First-principles data

With GGA-PBEsol, we obtain for ZrPtSi (space group Pnma) (biaxial ε∥ = +1.5%, (001) plane) a unit cell dimension a of 6.681 Å, a b of 3.944 Å, a lattice constant c of 7.459 Å, a D_calc of 10.62 g/cm3, an average nearest-neighbor distance of 2.573 Å and a smallest first-neighbour distance of platinum of 2.481 Å. In the lab, ZrPtSi (Pnma) shows a = 6.597, b = 3.902, c = 7.539 Å (quoted from experiment, on the paper's own axes). With PET-OMat-S (machine-learned potential), we obtain for Ag₅CuSn₂ (space group Pm) (remark: without LO-TO splitting) a highest optical phonon frequency at Γ of 148 cm^-1. With rigid-ion Morse (force field), we obtain for ZrTi₃O₈ (space group P1) (biaxial ε∥ = +0.5%, (001) plane) (remark: doubtful) a mean atomic volume of 12.3 Å³ per atom. Calculations on Bi₂Se₃ (bismuth(III) selenide) (space group C2/c) with LDA yield a theoretical minimum vertical band gap of 0.593 eV. When Bi2Se3 (rhombohedral, R-3m) is measured, the band gap is 0.3 eV (single crystal). With GGA-PBEsol, we obtain for anti-CdI2-type tantalum hemicarbide (-1.5% (0001) biaxial strain, out-of-plane dimension fixed) an average nearest-neighbor distance of 2.161 Å, a smallest first-neighbour distance of tantalum of 2.161 Å and a maximum first-shell bond length around tantalum of 2.161 Å. Calculations on BiSbTe₃ (space group P2/m) (ε_[010] = +2%, uniaxial) with PBE+D3(BJ) (remark: doubtful) yield a strain energy of 2.033 meV/atom. With PET-OMat-S (machine-learned potential), we obtain for K₂HfMoO₆ (space group P4/mmm) (remark: without LO-TO splitting) a highest optical phonon frequency at Γ of 729 cm^-1. Calculations on Ge₃C (space group P3m1) with RPBE (remark: doubtful: it includes the strain energy of another functional's geometry) yield a ΔEf of 0.63 eV/atom. Calculations on AlP (aluminium phosphide) (space group P6₃/mmc) (at 2 GPa, starting from the P63/mmc structure) with LDA yield a mean carrier speed at the Fermi energy of 4.923 10⁵ m/s. Calculations on InB₂P₃ (space group P3m1) with r²SCAN (remark: doubtful: it includes the strain energy of another functional's geometry) yield a ΔEf of -0.10 eV/atom. Calculations on bcc tungsten with CHGNet 0.3.0 (machine-learned potential) yield a mean atomic volume of 16.2 Å³ per atom. In the lab, W (Im-3m) shows a volume of 15.85 Å³/atom (298 K, diffraction). Calculations on Mn₂ZrTiO₆ (space group R3) with SevenNet-l3i5 (machine-learned potential) (remark: not the ground state) yield a VRH shear modulus G of 49.65 GPa, an E_VRH of 133.9 GPa, an elastic stiffness coefficient c11 of 252.3 GPa, an elastic stiffness coefficient c12 of 136.3 GPa, an elastic stiffness coefficient c13 of 95.19 GPa and an elastic stiffness coefficient c33 of 194.3 GPa. Calculations on 2H-tungsten disulphide (ε_[11-20] = -2.25%, uniaxial) with GFN1-xTB (tight binding) (remark: doubtful: it relaxed to a cell whose proportions differ from the given one's by over 8%) yield a lowest ω_opt(Γ) (< 0 if imaginary) of 22.19 cm^-1. With PW91, we obtain for CsTiBr₃ (space group P6₃/mmc) (+3% (0001) biaxial strain, out-of-plane dimension fixed) (remark: doubtful: the k-mesh, or the interpolation on it, may be too coarse) a net spin moment of 0.28 μ_B/atom. With r²SCAN, we obtain for RbC8 (space group Fddd) (-1.5% uniaxial strain along [010]) a unit cell dimension a of 4.968 Å, a b of 8.455 Å, a lattice constant c of 22.59 Å, a D_calc of 2.541 g/cm3, an average nearest-neighbor distance of 1.605 Å and a smallest first-neighbour distance of rubidium of 3.156 Å. When RbC8 (Fddd) is measured, a = 4.926, b = 8.532, c = 22.471 Å (X-ray diffraction, on the paper's own axes). With optB88-vdW, we obtain for Ti₂Co₃Ag (space group R-3m) a net spin moment of 0.35 μ_B/atom. With GGA-PBEsol, we obtain for Ta₃Mo₅ (space group Pmmm) (+3% (010) biaxial strain, out-of-plane dimension fixed) a D(E) averaged from about 0.2 eV below to about 0.2 eV above EF of 0.595 states/eV per atom, a strain energy of 45.68 meV/atom and a mean in-plane stress σ∥ (positive = tensile) of 14.53 GPa. Calculations on CdZnO₂ (space group Cmmm) with LDA+U yield a mean atomic volume of 14.1 Å³ per atom. With r²SCAN, we obtain for ZrTiGe2 (space group P4/mmm) a mean atomic volume of 19.0 Å³ per atom. Calculations on Ge₃Si₇ (space group Imm2) with revTPSS yield a theoretical minimum vertical band gap of 0.772 eV. Calculations on RbIn₂CoF₁₀ (space group Pmma) with PBE+U yield a largest local spin magnetic moment μ_spin of 3.250 μB. Calculations on Tl₄Ga₄S₃Se₅ (space group P3m1) (biaxial ε∥ = -2%, (0001) plane) with PBE+D3(BJ) yield a conduction-band effective mass of 0.07 m_e. With GGA-PBE, we obtain for PtNi3Pd2Si2 (space group Pm) a D(E) averaged from about 0.2 eV below to about 0.2 eV above EF of 0.494 states/eV per atom. Calculations on Rb3NbTe4 (space group I-42m) with GGA-PBEsol (remark: doubtful) yield a mh* (harmonic average over directions) of 2.310 m_e. Calculations on rutile titania (space group P4₂/mnm) (sheared by +4.5% between the [001] and [100] axes) with PET-MAD-S 1.6 (machine-learned potential) yield a strain energy of 8.036 meV/atom and a tangential stress of 5.479 GPa. Calculations on VTeF₂ (space group P4/mmm) (using the TaTeF₂ cell parameters) with r2SCAN+rVV10 yield a D(E) averaged from about 0.2 eV below to about 0.2 eV above EF of 0.751 states/eV per atom, a mean carrier speed at the Fermi energy of 2.150 10⁵ m/s, a spin polarization near EF of 73.13 % and a largest local spin magnetic moment μ_spin of 1.897 μB. Calculations on PtNiGeSi (space group Pm) with SevenNet-l3i5 (machine-learned potential) yield a ΔEf of -0.51 eV/atom. Calculations on TiNbN₂ (space group C2/m) (ε_[010] = -0.75%, uniaxial) with AM05 yield a D(E) averaged from about 0.2 eV below to about 0.2 eV above EF of 0.414 states/eV per atom, a strain energy of 0.711 meV/atom and a uniaxial stress σ (positive in tension) of -2.859 GPa. Calculations on ZnB₄Ge (space group Pmmm) with SevenNet-0 (machine-learned potential) (remark: doubtful: it relaxed to a cell whose proportions differ from the given one's by over 8%) yield a ΔEf of 0.44 eV/atom. With r²SCAN, we obtain for BaSrTi₂O₆ (BST50) (space group P4/mmm) (biaxial ε∥ = -1.5%, (110) plane) a mean atomic volume of 12.1 Å³ per atom. Calculations on Co₂Ni₃Si₁₀ (space group R-3m) (biaxial ε∥ = -0.8%, (0001) plane) with SevenNet-l3i5 (machine-learned potential) yield a strain energy of 0.941 meV/atom and a mean in-plane stress σ∥ (positive = tensile) of -1.424 GPa. With SevenNet-l3i5 (machine-learned potential), we obtain for Hg₂Zn₅S₆Se (space group R3m) a lowest ω_opt(Γ) (< 0 if imaginary) of 19.29 cm^-1.